Simulation summary

Calculations on Ga3AlS4I4 (Cm) with evGW@r2SCAN yield a calculated smallest valence-to-conduction band gap at the same k-point of 3.545 eV. Calculations on C28H18P6 (P-1) with HSE06+D3 yield a calculated smallest valence-to-conduction band gap at the same k-point of 1.915 eV. With rMS-RPBEl, we obtain for VNO2F6 (Cmmm) a calculated smallest valence-to-conduction band gap at the same k-point of 3.623 eV. With HSE06 hybrid DFT, we obtain for Mg2PtO4 (magnesium platinum oxide) (Cmmm) a calculated smallest valence-to-conduction band gap at the same k-point of 3.672 eV. With mBJ, we obtain for pyrochlore Ta2Ca2O7 ((001) in-plane biaxial strain of -2%) a calculated smallest valence-to-conduction band gap at the same k-point of 3.204 eV. With rev-vdW-DF2, we obtain for S (P21/c) a calculated smallest valence-to-conduction band gap at the same k-point of 2.183 eV. Calculations on MgGeO3 (Pnma) (cell parameters taken from MgSiO3) with RS-DDH yield a calculated smallest valence-to-conduction band gap at the same k-point of 7.588 eV. In experiments on unstrained MgGeO3 (Pbca), the optical gap is 5.68 eV (polycrystal, 295 K, diffuse reflectance). With GW (G0W0@PBEsol), we obtain for MoTe2 (molybdenum telluride) (P-6m2) (P = 2 GPa) a calculated smallest valence-to-conduction band gap at the same k-point of 1.367 eV and a median energy of optical excitations of 3.578 eV. Experiment gives MoTe2 (P63/mmc) at ambient pressure a smallest direct gap of 1.03 eV (room-temperature photoluminescence).